{"formula": "CaC2-type yttrium dicarbide", "case": "under biaxial strain of +2% in the (001) plane", "xc": "SOGGA", "volume [Å³ per atom]": 13.8, "expt.": "unstrained YC2 (I4/mmm): volume 13.95 Å³/atom (diffraction)"}
{"formula": "monoclinic intermetallic AuAg2", "sg": "C2/m", "xc": "MACE-MPA-0 (machine-learned potential)", "volume [Å³ per atom]": 18.0}
{"formula": "BaGeF", "sg": "R-3m", "xc": "DFT (PBEsol)", "volume [Å³ per atom]": 23.2}
{"formula": "trigonal magnesium lanthanum cobalt phosphide (MgLaCo2P2)", "sg": "P-3m1", "xc": "DFT (r2SCAN)", "volume [Å³ per atom]": 15.6}
{"formula": "rhombohedral intermetallic BaIr2Ni", "sg": "R-3m", "xc": "MACE-MPA-0 (machine-learned potential)", "volume [Å³ per atom]": 23.5}
{"formula": "tetragonal copper silicide (Cu4Si)", "sg": "I4/m", "case": "+0.75% [001] uniaxial strain", "xc": "HISS", "volume [Å³ per atom]": 11.9}
{"formula": "monoclinic scandium aluminum nitride (ScAl3N4)", "sg": "Pm", "case": "under biaxial strain of +1% in the (100) plane", "xc": "DFT (r2SCAN)", "volume [Å³ per atom]": 11.4}
{"formula": "rhombohedral magnesium mercury zinc telluride (MgHg3ZnTe5)", "sg": "R3m", "case": "under 6 GPa pressure", "xc": "r2SCAN+D3(BJ)-ATM", "volume [Å³ per atom]": 29.8}